inverse trirutile V2WO6: theory against experiment

Néel temperature: calculated: r2SCAN+U 143 K | expt.: 117 K (trirutile)
Lattice constant a: calculated: r2SCAN 4.621 Å; PBE+U 4.69 Å; PBEsol 4.63 Å | expt.: 4.629 Å (trirutile, X-ray powder diffraction); 4.621 Å (diffraction)
Volume: calculated: HSE06 10.57 Å³/atom; r2SCAN+rVV10 10.44 Å³/atom; PET-OMat-S (machine-learned potential) 11.24 Å³/atom; MACE-MPA-0 (machine-learned potential) 11.31 Å³/atom; PBE 10.55 Å³/atom; r2SCAN+U 10.66 Å³/atom; PBE+U 11.26 Å³/atom; r2SCAN 10.52 Å³/atom; PBEsol 10.24 Å³/atom; r2SCAN+U+rVV10 10.58 Å³/atom | expt.: 10.55 Å³/atom (diffraction); 10.54 Å³/atom (diffraction)
Density: calculated: r2SCAN+U 6.61 g/cm³; r2SCAN+rVV10 6.75 g/cm³; r2SCAN+U+rVV10 6.65 g/cm³; HSE06 6.66 g/cm³; r2SCAN 6.69 g/cm³; PBE 6.68 g/cm³; PBEsol 6.88 g/cm³ | expt.: 6560 kg/m³, or 6.56 g/cm³
Lattice constant c: calculated: r2SCAN 8.865 Å; PBEsol 8.581 Å; PBE+U 9.214 Å | expt.: 8.912 Å (trirutile, X-ray powder diffraction); 8.896 Å (diffraction); 8.886 Å (trirutile)